How well do first-principles methods describe Ni2NbAl (Fm-3m)?

Debye temperature: experiment: 280 K (calorimetric, low-temperature specific heat); 300 K (Heusler) | calculated: r2SCAN 405 K; PBEsol 391.1 K
Lattice constant a: experiment: 5.969 Å (experimental value quoted from Waki et al.); 5.97 Å; 5.974 Å (Cu2MnAl type); 5.976 Å (experimental value quoted from da Rocha et al.) | calculated: PBE0 5.937 Å; OFR2 5.933 Å; HSE06 5.938 Å; LAK 6.018 Å; BLYP 6.066 Å; LDA 5.874 Å; r2SCAN+rVV10 5.934 Å; r2SCAN 5.946 Å; optB86b-vdW 5.959 Å; PBEsol 5.925 Å; RPBE 6.036 Å; PBE+D3 5.926 Å; r2SCAN+D3 5.918 Å; PBE 5.994 Å
Band gap: experiment: 0 eV (Heusler, a metal, no gap) | calculated: PBEsol 0.00 eV; PBE 0.00 eV; LDA 0.00 eV; r2SCAN 0.00 eV